1. SnFe3Ge2 (No. 191), uniaxial [11-20] strain of -1.5%: r²SCAN magnetic moment per atom 1.1 μB per atom
2. Pd2Fe7 (No. 162), keeping the Co2Fe7 lattice: TM magnetic moment per atom 0.7 μB per atom
3. NbCoNiAl (F-43m): PBEsol+SOC magnetic moment per atom 0.2 μB per atom
4. RbIrF6 (R-3m), on the lattice of KIrF6: mTASK magnetic moment per atom 0.2 μB per atom
5. Ca2RuPtO6 (C2/m): HSE06 magnetic moment per atom 0.2 μB per atom
6. MgVO3 (No. 63), biaxially strained by +1.6% in the (100) plane: r²SCAN magnetic moment per atom 0.2 μB per atom
7. Ru2Ni3 (No. 12): PBEsol+SOC magnetic moment per atom 0.2 μB per atom
8. WV2S5Te (No. 8): HSE06+D3(BJ) magnetic moment per atom 0.2 μB per atom
9. Ag2CdVTe4 (I-42m), -1.5% uniaxial strain along [001], other dimensions held: LDA magnetic moment per atom 0.1 μB per atom
10. stannite Ag2CoSnS4: LDA (remark: not the ground state) magnetic moment per atom 0.4 μB per atom
11. MnFe2Pt (No. 166), keeping the MnFe2Ni lattice: GGA-PBEsol magnetic moment per atom 0.1 μB per atom
12. TiHf4 (No. 166): TASK magnetic moment per atom 0.9 μB per atom
13. CuSiO3 (No. 51): HISS (remark: not the ground state) magnetic moment per atom 0.2 μB per atom
14. NiGaO3 (No. 194), (11-20) biaxial strain, ε∥ = +1%, ε⊥ = 0: r²SCAN magnetic moment per atom 0.2 μB per atom
15. VSe2 (No. 136): r²SCAN (remark: doubtful: it relaxed to a cell whose proportions differ from the given one's by over 8%) magnetic moment per atom 0.4 μB per atom
16. YMn2Sn2 (No. 139): BEEF-vdW (remark: not the ground state) magnetic moment per atom 1.4 μB per atom
17. AgCoZnGa (No. 216), keeping the IrCoZnGa lattice: r²SCAN magnetic moment per atom 0.3 μB per atom
18. FeCo2Mg4 (I4/mmm), on the lattice of FeCo2Al4: GGA-PBEsol magnetic moment per atom 0.3 μB per atom
19. L10 NiFe (P4/mmm), +1% biaxial strain in the (110) plane: LDA magnetic moment per atom 1.6 μB per atom; vs measured: unstrained NiFe (alloy, Fm-3m): saturation moment per atom = 1.64 μB (magnetic induction)
20. NiCu (No. 221), keeping the PdCu lattice: HSE06 magnetic moment per atom 0.4 μB per atom
21. Fe8B3C (P422): OFR2 magnetic moment per atom 1.3 μB per atom
22. LaOsH6 (R-3m), on the lattice of ThOsH6: HSE06 magnetic moment per atom 0.1 μB per atom
23. CaFeF6 (R-3): GGA-PBEsol magnetic moment per atom 0.5 μB per atom
24. Ti3Mg2 (No. 166), biaxially strained by -0.8% in the (0001) plane: WC magnetic moment per atom 0.4 μB per atom